First-principles data

Rb₅Li₃O₄ (space group P4̄3m) / r2SCAN / formation energy from the elements: -1.00 eV per atom
Se2I2BrCl (space group P1) / r²SCAN+D3(BJ) / frequency of the highest optical mode at Γ in the computed cell: 350.5 1/cm / E_mix (ref. SeICl and SeIBr, both P1): -0.548 meV per atom
HfSeH₂ (space group Pmn2₁), +2% axial strain in the [100] direction / r2SCAN / volume: 12.1 Å3/atom
β-GaS (space group P63/mmc), +3% uniaxial strain along [11-20] / LDA / volume: 21.0 Å3/atom; vs experimental value: unstrained GaS (P63/mmc): volume = 21.57 Å³/atom (diffraction)